DFT results

| Crystal | Space group | System | Theory | Volume [Å³ per atom] | experiment |
|---|---|---|---|---|---|
| SiGe | Fmmm | - | DFT-LDA | 22 | - |
| MgCd2BeS4 | Pm | - | DFT (PBEsol) | 21 | - |
| LaTi₂Si₂N | I4/mmm | - | r2SCAN+D3(BJ) | 17 | - |
| FePdRhGe | F-43m | - | MS-PBEl | 14 | - |
| MnPtNi₂ | C2/m | - | hybrid DFT (HSE06) | 13 | - |
| Zn₂SeTe | P-4m2 | - | DFT (PBEsol) | 25 | - |
| KCaScF₆ | P-6 | - | DFT-LDA | 11 | - |
| KMg₄SbBi₂ | P4/mmm | +1.6% uniaxial strain parallel to [001] | WC | 31 | - |
| WC-type ZrSe | - | - | GFN1-xTB (tight binding) | 22 | - |
| Cu2CdGeSe3Te | Cm | - | DFT-LDA | 23 | - |
| OsGaOCl₄ | C2/m | - | rVV10 | 21 | - |
| PdNiGe | P4/nmm | +1.5% uniaxial strain parallel to [110] | DFT (PBEsol) | 13 | - |
| PdIn₂ | I4/mcm | - | DFT (r2SCAN) | 21 | - |
| GaAl₃N₃As | Pm | +0.8% uniaxial strain parallel to [100] | r2SCAN+D4 | 13 | - |
| LaSn2 | P-3m1 | - | DFT-LDA | 28 | - |
| Ba₂Sr₃Pd | Immm | (001) plane strained biaxially by -0.8% | r2SCAN+SOC | 51 | - |
| In3AlP2N2 | Cmm2 | - | PET-OMAD-S (machine-learned potential) | 19 | - |
| ZrMnCo₃Cu | R3m | - | DFT (PBEsol) | 12 | - |
| Hf₄AgCu | P4/mmm | - | TM | 19 | - |
| Ba₂Ga₃Si | P6/mmm | (11-20) plane strained biaxially by -1% | DFT (PBEsol) | 26 | - |
| CsMg4As3 | P4/mmm | - | DFT-LDA | 26 | - |
| Zr₂TiS₃H₃Br₃ | Cm | - | HSE06+D3 | 17 | - |
| Sr₂YScNi₄Zn₂ | C222 | - | DFT (PBEsol) | 19 | - |
| tetragonal BaPbO₃ | - | - | Hartree-Fock+SOC | 15 | BaPbO3 (C2/m): volume = 15.47 Å³/atom (diffraction) |
| Sc₃Zr₂TiCo₆ | Cmmm | - | DFT (PBEsol) | 15 | - |
| Cu₂ZnSnSe₂S₂ | Cmm2 | - | WC | 22 | - |
| Mg₂AsP₃ | C2 | - | HSEsol+SOC | 22 | - |
| Co₂HfGa | P4/mmm | (001) plane strained biaxially by -3% | DFT (PBEsol) | 13 | - |
| RbTlIn₂Cl₄ | P2/m | (010) plane strained biaxially by +2.4% | PET-OMAD-S (machine-learned potential) | 33 | - |
| V₃C₄ | Immm | - | DFT (r2SCAN) | 8 | - |
| ZrNb₂N | P4/nmm | - | DFT (r2SCAN) | 15 | - |
| Na₂MgZnAs₂ | P-4m2 | - | DFT (r2SCAN) | 22 | - |